Calculated properties

Compound  Symmetry  Case  observed  Theory  Result
Co7Zn  Fm-3m, #225  -  -  r²SCAN  mass density 8.90 g/cm^3; energy relative to the most stable decomposition products 69 meV/atom; cohesion energy 4.27 eV per atom; density of states at the Fermi level 0.90 per eV per atom
UGeN  Cmcm, #63  -  -  GGA-PBE  mass density 10.77 g/cm^3; energy relative to the most stable decomposition products -30 meV/atom; cohesion energy 6.02 eV per atom; density of states at the Fermi level 1.24 per eV per atom
Rb3ScBr4Cl2  C2/c, #15  -  -  GGA-PBE  magnetic moment 0.00 μ_B/atom
NaCd4P3  R-3m, #166  -  -  DD-RSH-CAM with spin-orbit coupling  calculated DD-RSH-CAM direct–fundamental gap difference E_g,dir − E_g 0.00 eV
Sr2La2NiAlO8  Cmmm, #65  -  -  r2SCAN+U  cell volume per atom 12.9 Å³ per atom
CrNi3B4  Pmm2, #25  -  -  r²SCAN  mass density 7.05 g/cm^3; energy relative to the most stable decomposition products 38 meV/atom; cohesion energy 5.55 eV per atom; density of states at the Fermi level 0.31 per eV per atom
Ti2FeCu  Fm-3m  -  -  GGA-PBE  cell volume per atom 13.7 Å³ per atom
BaPdF4  I4/mcm, #140  -  density 5.17 g/cm³ (KBrF4 type, pycnometry)  r²SCAN  mass density 5.11 g/cm^3; energy relative to the most stable decomposition products -10 meV/atom; cohesion energy 4.43 eV per atom
LiCoNiSn  F-43m  -  -  r²SCAN  max. atomic moment 1.50 μB; magnetic polarization J 0.00 T; magnitude of the spin polarization at the Fermi level 0.0 %; min(E_non-FM) − E_FM -84 meV per magnetic atom
KTlF4  P2_1/m, #11  -  -  r²SCAN  magnetic moment 0.00 μ_B/atom
Li4PbS3  R-3m, #166  -  -  r²SCAN  cell volume per atom 18.4 Å³ per atom
Ca2CoMnO6  P2_1/c, #14  -  -  r2SCAN+U  max. atomic moment 2.64 μB; magnetic polarization J 0.45 T; min(E_non-FM) − E_FM 4 meV per magnetic atom
A-site-ordered BaYMn2O6  C2/m, #12  -  -  r²SCAN  max. atomic moment 2.97 μB; magnetic polarization J 0.71 T; magnitude of the spin polarization at the Fermi level 100 %; min(E_non-FM) − E_FM 23 meV per magnetic atom
Rb2HgSe  Fm-3m  -  -  r2SCAN+rVV10  K_0 20 GPa
KCrAs2Se7  C2, #5  -  -  r²SCAN  max. atomic moment 2.84 μB; magnetic polarization J 0.00 T; min(E_non-FM) − E_FM -5 meV per magnetic atom
SbCl3  I-43m  -  SbCl3 (Pnma): formation enthalpy -382.7 kJ/mol (298 K)  r²SCAN  formation energy per atom -0.99 eV per atom
SrMnP  P4/nmm, #129  -  -  r2SCAN+rVV10  max. atomic moment 3.53 μB; magnetic polarization J 0.00 T; magnitude of the spin polarization at the Fermi level 0.0 %; min(E_non-FM) − E_FM -329 meV per magnetic atom
zinc-blende MnSe  -  -  MnSe (F-43m): band gap 3.4 eV (film)  HSE  calculated bandgap energy 3.22 eV
Mn2HfMoO6  R3, #146  -  -  r2SCAN+U  cell volume per atom 11.8 Å³ per atom
solid hydrogen peroxide (H2O2)  -  compare: mixture  -  PBE against the same mixture  energy above the competing phase assemblage with the Perdew-Burke-Ernzerhof functional 268 meV/atom
K3CoF6  P21/c  -  -  r2SCAN+U  cell volume per atom 16.2 Å³ per atom
Bi2ZnFeO6  Pm  -  -  r2SCAN+U  formation energy per atom -1.39 eV per atom
Th3N4  R-3m, #166  -  -  GGA-PBE  magnetic moment 0.00 μ_B/atom
ZnSi2S5  C222, #21  -  -  r²SCAN  calculated smallest direct band-gap energy E_g,dir 3.18 eV